ordered Hf0.25Ti0.75 (110) (No. 123), 10.6 Å thick layer
functional: MACE-MPA-0 (machine-learned potential)
specific surface energy: 1.48 J/m²

SnSSe (No. 186), two-dimensional structure, 1-layer slab
functional: LDA
cleavage energy Ecl: 0.20 J/m²

K3B2Ta2NbO12 (Amm2), neutral O vacancy (site 4 of 7), 40-atom cell
functional: PBEsol
theoretical width of the largest electronic gap close to EF: 2.483 eV
theoretical gap between the highest occupied and lowest unoccupied levels: 0.000 eV

NaLiNb2O6 (R3), Hg substituting for Na, 1 in 4
functional: PBE
remark: doubtful: it includes the strain energy of another functional's geometry
substitution energy E_sub: 4.75 eV

Ag2Cd (No. 71)
functional: optB88-vdW
DOS near EF (about ±0.2 eV): 0.293 states/eV per atom

SnSb (Pmna)
functional: PBEsol
V/N: 27.6 Å3/atom
observed: SnSb (Fm-3m): volume 28.79 Å³/atom (diffraction)

rock-salt RbF (Fm-3m), S substituting for F, 1 in 16
functional: PBE
total spin moment per cell: 1 Bohr magnetons
highest spin magnetic moment among all atomic sites: 0.796 Bohr magnetons

PbSb2O6-type CaSb2O6 (11-20) (No. 162), 10.6 Å thick layer
functional: r2SCAN
specific surface energy: 1.48 J/m²